DFT results

compound	space group	method	result	lab value
CdAlSbSe	R3m	hybrid DFT (HSE06)	computed minimum direct band gap 1.27 eV	-
Cs6Pb5InBr18	P1	DFT (r2SCAN)	r2SCAN high-frequency relative permittivity 3.90	-
MgZnTe2	I-42d	r²SCAN+rVV10	mean atomic volume 30.7 Å³/atom	-
potassium bismuthate (KBiO3)	Fd-3m	DFT (r2SCAN)	E_f -1.27 eV atom⁻¹	-
barium magnesium orthosilicate (BaMgSiO4)	P213	DFT (r2SCAN)	E_f -3.12 eV atom⁻¹	-
Tb3Pd3Ga8	Immm	DFT (r2SCAN)	bulk modulus K 103 GPa	-
LaNi2Ir3	Amm2	DFT (r2SCAN)	mean atomic volume 16.2 Å³/atom	-
Ru4Cu	P-3m1	DFT (r2SCAN)	computed bandgap 0.00 eV	-
Zr4C3N	R-3m	DFT (r2SCAN)	mass density 6.70 g/cm3; decomposition energy (negative if stable) 7 meV atom⁻¹; cohesive energy Ec 7.58 eV atom⁻¹; DOS(EF) 0.14 per eV per atom	-
NdCu3Ni4O12	Immm	DFT (r2SCAN)	E_f -1.18 eV atom⁻¹	-
TaNb11Si11B	Amm2	DFT (r2SCAN)	mean atomic volume 15.0 Å³/atom	-
Rb2MgZn2Si2H12	R-3m	DD-RSH-CAM with spin-orbit coupling	computed energy by which the lowest direct gap exceeds the band gap with the DD-RSH-CAM functional 0.00 eV	-
Mg3Ru2	P4/mbm	DFT (r2SCAN)	mean atomic volume 17.2 Å³/atom	Mg3Ru2 (P4132): volume 16.63 Å³/atom (diffraction)
Hf2GeO6	I41/a	DFT (r2SCAN)	net magnetic moment μ 0.00 μB per atom	-
BiCu2SbS4	Cm	r²SCAN+D4	net magnetic moment μ 0.00 μB per atom	-
NaW4Si9P15	P-3m1	r²SCAN+rVV10	net magnetic moment μ 0.00 μB per atom	-